Crystal & Symmetry & System & Method & Remark & Result & experimental value \\
\hline
Ta₂Nb₉ & C2/m & V_Nb× defect (site 3 of 5), cell size N_atoms = 33 & r²SCAN & - & mean outward relaxation of the nearest neighbours around the defect -0.108 Å; largest displacement of a host atom 0.156 Å & - \\
rubidium iron molybdate (RbFeMo₂O₈) & P3̄ & (101̄0) facet, 4.9 Å thick film & r²SCAN & not the ground state; doubtful: it includes the strain energy of another functional's geometry & γ_surf 0.60 J/m² & - \\
P₂WO₈ & P3̄m1 & atomically thin sheet, 2-layer & HSEsol & - & ionization potential 11.05 eV & - \\
tantalum diboride (TaB₂) & P3̄m1 & - & optB88-vdW & - & electronic DOS in a window of about ±0.4 eV centered on the Fermi energy 0.335 states/eV per atom & - \\
Sc₂Cu₂Zn₃ & C2/m & - & r²SCAN & - & minimum distance between any two atoms 2.478 Å & - \\
Ce₂Si₇ & Cmmm & Ga_Si defect (4-fold site), 1 out of 28 & r²SCAN & - & substitution energy 0.02 eV & - \\
double perovskite LiLa₂MoO₆ & - & - & r²SCAN & - & maximum local spin moment 0.555 μB & - \\
BaAgO₂ & P4/mmm & Ag_Ba× defect, 32 atoms per supercell, pure elements as reference & PET-MAD-S 1.6 (machine-learned potential) & - & formation enthalpy 6.95 eV & - \\
Hf2Mo4CN5 & C2 & neutral N vacancy (site 2 of 3), 36-atom cell, from the pure elements & PET-MAD-S 1.6 (machine-learned potential) & - & formation enthalpy 2.97 eV & - \\
MgAgBi & F4̄3m & (110) facet, 7.0 Å thick film & MVS & doubtful & electronic DOS in a window of about ±0.2 eV centered on the Fermi energy 0.118 states/eV per atom & - \\
GeBiSbTe4 & C2/m & sheet, 1 layer & r²SCAN+rVV10 & - & harmonic mean of the directional hole effective masses 0.457 m_0 & - \\
InSbSe₃ & Pnma & - & HSE06 & - & calculated smallest valence-to-conduction band gap at the same k-point 1.696 eV & band gap 0.92 eV (optical measurement) \\
Hf₅Pt₃ & I4/mcm & - & r²SCAN & - & unit cell dimension a 6.783 Å; unit cell dimension c 13.70 Å & - \\
BaAgF₅ & P1̄ & - & AM05 & - & calculated smallest valence-to-conduction band gap at the same k-point 1.133 eV & - \\
CdZn2Se3 & P21/m & sheet, 2 layers & LDA & - & calculated smallest valence-to-conduction band gap at the same k-point 1.591 eV & - \\
Ni₄Co₈Pd₃Pt & P3m1 & - & PET-OMat-S (machine-learned potential) & - & V/N 12.2 Å³/atom & - \\
CrAg₈ & I4/mmm & (001) facet, 8.1 Å thick film & PET-OMat-S (machine-learned potential) & - & γ_surf 0.86 J/m² & - \\
CoNi₃ & Imm2 & (100) facet, 3.7 Å thick film & PBEsol & doubtful & electronic DOS in a window of about ±0.2 eV centered on the Fermi energy 1.642 states/eV per atom; spin polarisation in the vicinity of the Fermi level -74.28 % & - \\
iridium monosilicide (IrSi) & P2₁/c & (010) facet, 15.9 Å thick film & PBEsol & - & electronic DOS in a window of about ±0.2 eV centered on the Fermi energy 0.252 states/eV per atom & - \\
Mn₃Ge & P6₃/mmc & Ag_Ge defect, 25% Ag substitution & PBEsol+DMFT & - & largest paramagnetic-state d-shell local moment at long times 1.599 μB; max. d-shell μ_inst 2.460 μB & - \\
IrPdCuGa & F4̄3m & V_Ga× defect, 32 atoms per supercell, pure elements as reference & PET-OMat-S (machine-learned potential) & - & formation enthalpy 3.24 eV & - \\
LaPdCuSn₂ & P2₁/m & (010) facet, 6.7 Å thick film & AM05 & - & calculated E_g 0.00 eV & - \\
CeH2P2O6 & P-3m1 & sheet, 3 layers & r²SCAN+D3(BJ) & - & vertical height h between the lowest and highest atoms 16.81 Å & - \\
cubic dimagnesium germanide & - & Hf_Mg defect, 1 out of 16 & HSE06 & doubtful: it includes the strain energy of another functional's geometry & substitution energy 1.10 eV & - \\